We ran HSE03 on CuMoO<sub>4</sub> (copper molybdate) in Cmcm, no. 63 (+0.8% uniaxial strain along [100]) and found that its net magnetization is 0.17 μB per atom.

We ran AM05 on V5MoC4 in P4/m and found that its D(E) averaged from about 0.2 eV below to about 0.2 eV above E<sub>F</sub> is 0.503 states/eV per atom.

When Os<sub>4</sub>Si<sub>3</sub>Ge<sub>3</sub> in C222, no. 21 is calculated with DFT-r2SCAN, the crystal density is 11.93 g cm⁻³, the mean distance to the closest neighbouring atom is 2.390 Å, the lattice parameter a is 8.051 Å, the b is 8.086 Å, the lattice parameter c is 9.093 Å and the mean distance between the Os site and its first-shell neighbors is 2.603 Å.

We ran DFT-PBEsol on Ti6CoGa2 in P-62m and found that its E<sub>f</sub> is -0.40 eV per atom.

When Ni<sub>3</sub>Fe<sub>4</sub> intermetallic in I4/mmm, no. 139 is calculated with DFT-r2SCAN, the D(E) averaged from about 0.2 eV below to about 0.2 eV above E<sub>F</sub> is 0.901 states/eV per atom, the degree of spin polarisation around E<sub>F</sub> is -70.84 % and the maximum atom-resolved spin moment is 2.899 μ_B.

When tetragonal calcium titanate in I4/mcm, no. 140 (+2.4% uniaxial strain along [100], other dimensions held) is calculated with evGW@r2SCAN, the computed band gap is 4.82 eV. In the lab, unstrained CaTiO3 (Pnma) shows a band gap of 3.4 eV.

We ran DFT-PBEsol on gamma-TaNO (+2.25% shear strain between [100] and [010]) and found that its effective mass of electrons is 1.17 m0.

We ran DFT-PBEsol on Co<sub>4</sub>ZnAl<sub>3</sub> intermetallic in P4/mmm, no. 123 (on the lattice of Co4ZnGa3) and found that its D(E) averaged from about 0.2 eV below to about 0.2 eV above E<sub>F</sub> is 0.332 states/eV per atom, its Hill shear modulus is 116.0 GPa, its modulus of elasticity (Hill average) is 286.9 GPa, its elastic tensor component C<sub>11</sub> is 294.1 GPa, its elastic tensor component C<sub>12</sub> is 124.7 GPa and its elastic tensor component C<sub>13</sub> is 126.0 GPa.

We ran DFT-HSE06 on Cu2ZnGeSe4 in Aem2 (remark: doubtful: it includes the strain energy of another functional's geometry) and found that its total-energy difference E − E(ordered I-42m) is 2.573 meV atom⁻¹.

We ran MS-PBEl on SrMgNiPdSi2 in P21/m (remark: doubtful: it includes the strain energy of another functional's geometry) and found that its E<sub>f</sub> is -0.53 eV per atom.

We ran DFT-PBEsol on manganese germanide (Mn<sub>7</sub>Ge) in Fm-3m, no. 225 (remark: doubtful) and found that its average volume per atom is 11.2 A^3/atom.

When potassium copper sulfide (KCu<sub>4</sub>S<sub>3</sub>) in P4/mmm, no. 123 (+1% biaxial strain in the (001) plane) is calculated with DFT-HSE06, the computed band gap is 0.00 eV. In the lab, unstrained KCu4S3 (P4/mmm) shows a band gap of 0 eV (metallic, no gap).

When Al<sub>7</sub>InN<sub>2</sub>As<sub>6</sub> in Pmm2, no. 25 is calculated with DFT-r2SCAN, the E<sub>f</sub> is -0.50 eV per atom.

When Ta2SnO6 in C2/c (-3% biaxial strain in the (010) plane) is calculated with GLLB-SC, the direction-averaged hole mass m<sub>h</sub> (harmonic mean) is 1.169 m0.

When TaNiGe in P-62m is calculated with SevenNet-0 (machine-learned potential), the bulk modulus B<sub>0</sub> is 172 GPa.

We ran rev-vdW-DF2 on B1 zinc oxide and found that its bulk modulus B<sub>0</sub> is 174 GPa. Experiment gives ZnO (Fm-3m) a bulk modulus of 202.5 GPa (powder, 300 K, high-pressure X-ray diffraction).

When Ag<sub>2</sub>SbOF<sub>5</sub> in Imm2, no. 44 is calculated with SOGGA, the computed band gap is 1.08 eV.

When Mo<sub>2</sub>Ag<sub>2</sub>NiAl<sub>3</sub> intermetallic in P4mm, no. 99 is calculated with BEEF-vdW, the net magnetization is 0.18 μB per atom.

We ran rev-vdW-DF2 on h-boron nitride in P6<sub>3</sub>/mmc, no. 194 (-3% biaxial strain in the (0001) plane) (remark: doubtful) and found that its direction-averaged hole mass m<sub>h</sub> (harmonic mean) is 0.938 m0.

We ran DFT-PBEsol on Ti<sub>4</sub>IrCo intermetallic in P4/mmm, no. 123 (remark: doubtful) and found that its net magnetization is 0.03 μB per atom.

When Cd<sub>4</sub>KRbCs<sub>2</sub>P<sub>4</sub> in C2/m, no. 12 (-1% biaxial strain in the (010) plane) is calculated with PET-OMat-S (machine-learned potential), the average volume per atom is 31.5 A^3/atom.

We ran PET-OMat-S (machine-learned potential) on tantalum niobium titanium nitride (Ta<sub>2</sub>Nb<sub>2</sub>TiN<sub>5</sub>) in P-6m2, no. 187 and found that its average volume per atom is 10.8 A^3/atom.

We ran DFT-PBEsol on SmSF in P4/nmm, no. 129 (at 4 GPa) and found that its ΔV/V<sub>0</sub> is -3.808 %.

When cubic calcium metasilicate perovskite in Pm-3m, no. 221 (at 6 GPa) is calculated with DFT-HSE06, the computed minimum direct energy gap is 7.314 eV and the direction-averaged hole mass m<sub>h</sub> (harmonic mean) is 0.846 m0.